DFT results

compound, symmetry, case, theory, remark, result, lab value
CaPb3, Pm-3m, on the lattice of LaPb3, PBE+D3(BJ), doubtful, ⟨vF⟩ 5.320 10⁵ m/s, -
B2 TiRu, Pm-3m, -, r2SCAN, doubtful, ⟨vF⟩ 6.700 10⁵ m/s, -
zirconium(III) nitride, P6_3/mmc, -, PBEsol, doubtful, ⟨vF⟩ 4.754 10⁵ m/s, -
cubic rhenium(VI) oxide, -, -, PBEsol, -, ⟨vF⟩ 8.795 10⁵ m/s; orientationally averaged unscreened plasma frequency 5.799 eV; direction-averaged ρλ 13.07 10⁻¹⁶ Ω m², plasma energy = 5.5 eV
titanium trialuminide, P4/mmm, -, PBEsol, doubtful, ⟨vF⟩ 3.848 10⁵ m/s, -
B2 AlIr, -, "(001) plane strained biaxially by -1.5%, remaining dimensions unchanged", PBEsol, doubtful, ⟨vF⟩ 3.800 10⁵ m/s, -
PbPd3, Pm-3m, -, PBEsol, -, ⟨vF⟩ 2.098 10⁵ m/s; isotropic shear modulus μ (Hill approximation) 56.07 GPa; Hill Young's modulus EH 150.8 GPa; stiffness matrix element C11 214.6 GPa; stiffness matrix element C12 134.9 GPa; stiffness matrix element C44 70.53 GPa, -
D022 VAl3, I4/mmm, "+3% biaxial strain in the (001) plane, other dimensions held", PBEsol, -, "⟨vF⟩ 2.071 10⁵ m/s; strain energy 25.19 meV per atom; average in-plane normal stress (+ tensile, − compressive) 8.662 GPa", -
AgAl2Cu, P3m1, -, WC, -, ⟨vF⟩ 8.604 10⁵ m/s, -
hcp elemental cadmium, P6_3/mmc, "(10-10) biaxial strain, ε = -0.75%", PBE, -, "⟨vF⟩ 12.28 10⁵ m/s; orientationally averaged unscreened plasma frequency 8.114 eV; direction-averaged ρλ 11.02 10⁻¹⁶ Ω m²; average in-plane normal stress (+ tensile, − compressive) -0.736 GPa", -
hcp Hf, P63/mmc, -, r2SCAN, doubtful, ⟨vF⟩ 4.255 10⁵ m/s, -
lanthanum monotelluride, P6_3/mmc, -, r2SCAN, -, ⟨vF⟩ 3.894 10⁵ m/s, -